First-principles data

- Na-Sr-Bi compound Na5Sr2Bi3 (space group #139): DFT (r2SCAN) calculated smallest direct gap 0.570 eV
- aluminum scandium oxide AlScO3 (space group #221): DFT-PBEsol V/N 9.4 Å³/atom; vs measured: AlScO3 (Pnma): volume 9.30 Å³/atom (293 K, diffraction)
- GeBi2SeTe3 (space group #44): PET-OMat-S (machine-learned potential) V/N 35.3 Å³/atom
- WTe2 (tungsten ditelluride), ultrathin sheet, uniaxially strained in-plane by -1.6%, normal to a shortest lattice vector: PW91 E_vac − E_CBM 3.63 eV